First-principles data

Compound; Symmetry; Case; Method; Remark; Result; measured
Si5C4Ge; I-4m2; +1.5% uniaxial strain along [001]; GGA-PBEsol; doubtful: the k-mesh, or the interpolation on it, may be too coarse; density of states within about 0.2 eV of the Fermi level 0.141 states/eV per atom; -
Fe2Se3O9; P63/m; -1.5% uniaxial strain along [0001]; CHGNet 0.3.0 (machine-learned potential); not the ground state; volume 15.4 Å³/atom; unstrained Fe2Se3O9 (P63/m): volume 14.04 Å³/atom (293 K, diffraction)
PbSi2N4; P21/m; -; PET-OMAD-S (machine-learned potential); -; energy of formation -0.36 eV/atom; -
ordered Ga₀.₇₅Al₀.₂₅N; P3m1; -2.25% uniaxial strain along [0001]; GW (G0W0 from PBE); -; computed smallest direct gap 3.426 eV; Ga0.75Al0.25N (alloy, P63mc): band gap 3.95 eV (film, 106 nm, 300 K, spectroscopic ellipsometry)
ScTe; P6₃/mmc; +3% uniaxial strain along [0001]; r²SCAN; -; "lattice constant a 4.089 Å; lattice constant c 14.18 Å; density 5.582 g/cm³; mean distance to the nearest neighbour 2.934 Å; shortest distance from Te to its first shell of neighbours 2.916 Å; longest distance from Te to its first shell of neighbours 2.989 Å"; "unstrained ScTe (P63/mmc): a = 4.097, c = 13.602 Å (293 K, diffraction); unstrained ScTe (hexagonal, P63/mmc): density 5.65 g/cm³ (298 K)"
h-BN; P6₃/mmc; -2.4% biaxial strain in the (0001) plane; GW (G0W0 from PBEsol); -; computed band gap 5.34 eV; unstrained BN (hexagonal, P63/mmc): band gap 6.0 eV
Cd₃CSe; Pmmm; -; MACE-MPA-0 (machine-learned potential); doubtful: it relaxed to a cell whose proportions differ from the given one's by over 8%; energy of formation 0.51 eV/atom; -
ordered Cd₀.₅Zn₀.₅Te; P-4m2; -3% biaxial strain in the (001) plane, other dimensions held; PW91; -; "hole mass (harmonic mean over directions) 0.170 m_e; energy relative to the unstrained cell 17.14 meV/atom; mean in-plane stress, positive in tension -2.992 GPa"; -
WTiAl₁₀; P312; -2% uniaxial strain along [0001]; GGA-PBEsol; -; "energy relative to the unstrained cell 4.216 meV/atom; uniaxial stress, positive in tension -4.000 GPa"; -
Ba₂HfReO₆; P4/mmm; +1.12% shear strain between [110] and [001]; PW91; -; "density of states within about 0.2 eV of the Fermi level 0.263 states/eV per atom; energy relative to the unstrained cell 0.460 meV/atom; shear stress 0.939 GPa"; -
ordered Ga₀.₅Al₀.₅As; P3m1; -; GGA-PBEsol; -; volume 23.0 Å³/atom; -
Ba₂TiRuO₆; Pmm2; -; GGA-PBE; -; "density of states within about 0.2 eV of the Fermi level 0.368 states/eV per atom; spin polarisation near the Fermi level 16.05 %; largest spin moment on one atom 0.306 μB"; -
ordered In₀.₅Al₀.₅N; P3m1; +1% biaxial strain in the (11-20) plane; GGA-PBEsol; -; strain normal to the (11-20) plane -0.750 %; -
Sn₂Ge₂Se₃Te; Pm; +1.6% uniaxial strain along [010]; rev-vdW-DF2; -; "lattice constant a 4.582 Å; lattice constant b 4.152 Å; lattice constant c 11.37 Å; density 5.738 g/cm³; mean distance to the nearest neighbour 2.707 Å; shortest distance from Sn to its first shell of neighbours 2.789 Å"; -
CrO₃; Ama2; -; PBE+D3(BJ); -; "lattice constant a 5.747 Å; lattice constant b 8.477 Å; lattice constant c 4.788 Å; density 2.847 g/cm³; mean distance to the nearest neighbour 1.624 Å"; a = 5.74 Å (oC16, on the paper's own axes), density 2.8 g/cm³
ZrPt2Se6; P-3m1; -; LDA; -; density of states within about 0.2 eV of the Fermi level 0.158 states/eV per atom; -
Nd₂S₂Te; P-3m1; -; HSEsol; -; computed band gap 1.96 eV; -
Ca₂SnTeO₆; C2/m; +1.5% biaxial strain in the (001) plane; GGA-PBE; -; mean electron mass 0.45 m_e; -
PtGe₂; Pnnm; +2% biaxial strain in the (001) plane, other dimensions held; GGA-PBEsol; -; "density of states within about 0.2 eV of the Fermi level 0.378 states/eV per atom; energy relative to the unstrained cell 13.79 meV/atom; mean in-plane stress, positive in tension 6.632 GPa"; -
CaAs₂O₆; P-31m; -; PET-OMat-S (machine-learned potential); -; "shear modulus (Hill average) 60.83 GPa; Young's modulus (Hill average) 155.4 GPa; elastic constant C11 282.6 GPa; elastic constant C12 110.9 GPa; elastic constant C13 50.12 GPa; elastic constant C33 143.8 GPa"; -
cubic CsPbBr₃; Pm-3m; -1.5% uniaxial strain along [110]; PET-OMAD-S (machine-learned potential); -; lowest optical phonon at the zone centre (negative if imaginary) -25.66 cm⁻¹; -
MoSSe; -; free-standing 2D crystal, +2% biaxial strain in its plane; GFN1-xTB (tight binding); without LO-TO splitting; top optical phonon 367 cm-1; -
TaWMoN₃; P-6; -; GGA-PBE; -; computed band gap 0.00 eV; -
MnTe; P6₃/mmc; at 2 GPa; LDA; -; volume 20.7 Å³/atom; MnTe (P63/mmc) at ambient pressure: volume 25.20 Å³/atom (diffraction)